First-principles data

Formula  Space group  System  Method  Result  expt.
Nb2Pd3Se8  Pbam  -  AMSET without the carriers' screening of phonons (r²SCAN's bands fitted to HSE06's, with spin-orbit coupling)  hole mobility at 300 K (AMSET) 37 cm²/(V s); p-type PF_max (AMSET, 300 K) 14.2 μW/(cm K²); Seebeck coefficient calculated with AMSET at 300 K and a hole concentration of 10¹⁹ cm⁻³ 419 uV/K; peak p-type ZT at 300 K with an assumed lattice thermal conductivity 0.36; AMSET-calculated p-type mobility at 300 K along the axis with the second-highest mobility 36 cm²/(V s); Fröhlich scattering rate for holes in the pristine material at 300 K 26.6 per ps  -
mitrofanovite Pt3Te4  -  -  HSE06, intrinsic part, bands filled at 300 K  spin Hall conductivity (HSE06) 121 ħ/e S/cm; unconventional spin Hall conductivity (HSE06, spin polarisation along the spin flow) 125 ħ/e S/cm  -
Li2MnTi3O8  P31c  -  HSE06, on the structure from r²SCAN+U  clamped-ion dielectric permittivity ε(∞) 4.30  -
Zn2GeS4  I-4  -  DFT-r2SCAN  net spin moment 0.00 μB per atom  -
SrLaBi  I4/mmm  -  the RPA on formation and cohesion (on r²SCAN's orbitals)  compound formation energy from RPA total energies -0.86 eV per atom  -
Ga3AlN4  Pmn21  temperature: 300, grain: 50  DFT-HSE06  HSE06 lattice thermal conductivity κ_lat in the c direction at 300 K from the phonon Boltzmann equation 138.61 W/(m K); fraction of bulk lattice thermal conductivity retained at a grain size of 50 nm at 300 K (HSE06) 13.3 %  -
Li2ZnSnTe4  I-42m  -  HSE06 with independent particles, at long wavelengths  static-limit birefringence Δn(0) at the HSE06 independent-particle level 0.019; static refractive index (HSE06, independent-particle approximation) 2.60  -
Np2Ni3Si5  Ibam  -  DFT-r2SCAN  volume per atom 15.2 Å³/atom  -
La3SbO  Pm-3m  (111) surface  r²SCAN+rVV10  work function φ 3.19 eV  -
CoP2O6  C2/c  -  DFT-HSE06  calculated VBM–CBM gap 4.91 eV  -
Ga3BN4  Cm  -  DFT-r2SCAN  volume per atom 9.9 Å³/atom  -
Sr6SnO8  Fm-3m  -  DFT-r2SCAN  volumetric mass density 4.93 g/cc; decomposition energy ΔE_d (compound minus competing phases) 31 meV per atom; atomisation energy per atom 5.24 eV per atom  -
Y4SnTe3  Cmmm  -  r²SCAN+rVV10  volume per atom 29.4 Å³/atom  -
Pb2La4I3  P-3m1  -  DFT-r2SCAN  product λ⟨ω²⟩ of EPC constant and mean square phonon frequency 28.6 meV²; ω_log (r2SCAN) 8.9 meV  -
chalcopyrite LiGaTe2  -  -  DFT-HSE06  calculated minimum vertical gap between the valence and conduction bands 2.57 eV; volumetric mass density 4.59 g/cc; decomposition energy ΔE_d (compound minus competing phases) -36 meV per atom  band gap = 2.41 eV
two-layer pseudowollastonite (CaSiO3)  -  -  r²SCAN0, of the electrons alone, at long wavelengths  double refraction 0.034; refractive index n 1.599  refractive index = 1.615 (α, pseudowollastonite); CaSiO3 (wollastonite, triclinic, P-1): size of the birefringence = 0.014 (at 589 nm, natural mineral)